intermetallic SrTiNi$_2$Zn (space group Amm2, #38)
functional: r2SCAN
volume: 18.4 Å³/atom

Ta$_2$NbN$_3$ (tantalum niobium nitride) (space group P-62m, #189)
functional: MACE-MPA-0 (machine-learned potential)
volume: 11.2 Å³/atom

Ga$_2$Al$_3$As$_4$Bi (space group R3m, #160)
functional: GFN1-xTB (tight binding)
volume: 25.1 Å³/atom

intermetallic YCd$_3$ (space group Fm-3m, #225)
functional: SevenNet-0 (machine-learned potential)
volume: 23.3 Å³/atom
expt.: volume 25.45 Å³/atom (diffraction)

Al$_3$Ga$_3$As$_4$Sb$_2$ (space group Cm, #8)
functional: PET-OMAD-S+D3(BJ) (machine-learned potential)
volume: 23.9 Å³/atom

ordered In$_{0.75}$Ga$_{0.25}$ (space group Cmmm, #65), under biaxial strain of -3% in the (100) plane
functional: PBEsol
volume: 23.0 Å³/atom

Ge$_3$As$_4$ (space group P31c, #159)
functional: LDA
volume: 23.5 Å³/atom

LaGaB$_2$O$_6$ (space group R3, #146)
functional: PBE
volume: 12.0 Å³/atom

Ta2Nb3N5 (space group C2/m), at 8 GPa
functional: SevenNet-l3i5 (machine-learned potential)
volume: 10.7 Å³/atom

Hg$_6$SeS$_2$Te$_3$ (space group P31m, #157)
functional: PET-OMat-S (machine-learned potential)
volume: 32.5 Å³/atom

SiO2 (space group Fd-3m)
functional: MACE-MPA-0 (machine-learned potential)
volume: 17.3 Å³/atom
expt.: volume 15.04 Å³/atom (diffraction)

wurtzite SiGe (space group P63mc), -1.2% uniaxial strain along [11-20]
functional: BLYP
volume: 23.0 Å³/atom

NiZrP2 (space group P4/nmm)
functional: PBEsol
volume: 14.1 Å³/atom

BiAlS$_3$ (bismuth aluminum sulfide) (space group R3c, #161), at a pressure of 1 GPa
functional: PET-OMat-S (machine-learned potential)
volume: 21.5 Å³/atom

monoclinic CoGe (space group C2/m)
functional: PBEsol
volume: 12.8 Å³/atom

intermetallic TaMnZn (space group Ama2, #40)
functional: PET-OMat-S (machine-learned potential)
volume: 14.1 Å³/atom